## hexagonal tungsten trioxide in P6/mmm, hexagonal, at 10 GPa
PBEsol results
mean atomic volume: 14.2 Å³/atom
measured: WO3 (P6/mmm) at ambient pressure: volume 14.99 Å³/atom (diffraction)

## Sc₅In₂N₇ in I4/mmm, tetragonal, at 6 GPa
PET-OMat-S (machine-learned potential) results
mean atomic volume: 11.6 Å³/atom

## LiBiCl₆ in R-3, rhombohedral, ε_[0001] = -1%, uniaxial
PBE results
elastic strain energy: 0.159 meV atom⁻¹
uniaxial normal stress (compression negative): -0.186 GPa

## Rh2S3 in R-3c, at 3 GPa
PBE results
cell parameter a: 5.970 Å
lattice parameter c: 15.72 Å
theoretical density: 6.201 g/cm³
average nearest-neighbor distance: 2.341 Å
minimum distance from S to its nearest neighbors: 2.341 Å
longest S–neighbour distance in the first coordination sphere: 2.387 Å
measured: Rh2S3 (Pbcn) at ambient pressure: density 6.4 g/cm³ (298 K)

## RbCuAlN₂ in P-4m2, tetragonal, +1.5% (001) biaxial strain
PBEsol results
density of electronic states g(E) within roughly 0.2 eV on either side of the Fermi level: 0.605 states/eV per atom
elastic strain energy: 2.840 meV atom⁻¹
mean in-plane stress (negative in compression): 1.151 GPa

## PbSnSTe in Pmmn, orthorhombic, ε_[001] = +2.4%, uniaxial
PET-OMat-S (machine-learned potential) results
elastic strain energy: 1.908 meV atom⁻¹
uniaxial normal stress (compression negative): 0.764 GPa

## PbSnS₂ in P2₁/m, monoclinic
rev-vdW-DF2 results
theoretical density: 6.318 g/cm³
measured: PbSnS2 (teallite, Pnma): density 6.36 g/cm³

## NbTaCSi in R3m, rhombohedral
WC results
density of electronic states g(E) within roughly 0.2 eV on either side of the Fermi level: 0.662 states/eV per atom
avg. Fermi velocity vF: 4.961 10⁵ m/s